{"formula": "HfScGe2Sb2", "sg": "No. 74", "xc": "PBEsol", "formation enthalpy [eV per atom]": -0.6}
{"formula": "BiSb3SeTe5", "case": "neutral Te vacancy (site 2 of 5) in a sheet, 20-atom cell", "xc": "r2SCAN", "calculated largest E_g near the Fermi energy [eV]": 0.307, "calculated E_gap (HOMO-LUMO) [eV]": 0.236}
{"formula": "PdFeTe2", "sg": "No. 164", "case": "(10-10) face, d_slab = 10.3 Å", "xc": "r2SCAN", "density of electronic states g(E) within roughly 0.2 eV on either side of the Fermi level [states/eV per atom]": 0.563, "spin polarisation in the vicinity of the Fermi level [%]": -33.33, "maximum local spin moment [μ_B]": 3.279}
{"formula": "TiTa3Co7Cu", "sg": "No. 156", "case": "nickel substitutional on cobalt (next to 6 Co), 1 of 21 replaced", "xc": "PET-OMat-S (machine-learned potential)", "energy of substitution [eV]": 0.1}
{"formula": "ordered PbS0.5Se0.5", "sg": "No. 141", "observed": "PbS0.5Se0.5 (alloy, Fm-3m): band gap 0.33 eV (300 K)", "xc": "r2SCAN+rVV10", "calculated bandgap energy [eV]": 0.6}
{"formula": "SrAlNbO5", "sg": "C2/c", "case": "Ta substituting for Nb, 1 in 4", "xc": "HSE06", "remark": "doubtful: it includes the strain energy of another functional's geometry", "energy of substitution [eV]": -0.7}
{"formula": "BaPt3", "sg": "No. 166", "case": "(10-10) face, d_slab = 6.6 Å", "xc": "PET-OMat-S (machine-learned potential)", "surface energy per unit area [J/m²]": 1.3}
{"formula": "HfSe3", "sg": "P21/m", "case": "Ru substituting for Se (site 3 of 3), 1 in 24", "xc": "N12", "remark": "doubtful: it includes the strain energy of another functional's geometry", "energy of substitution [eV]": 3.9}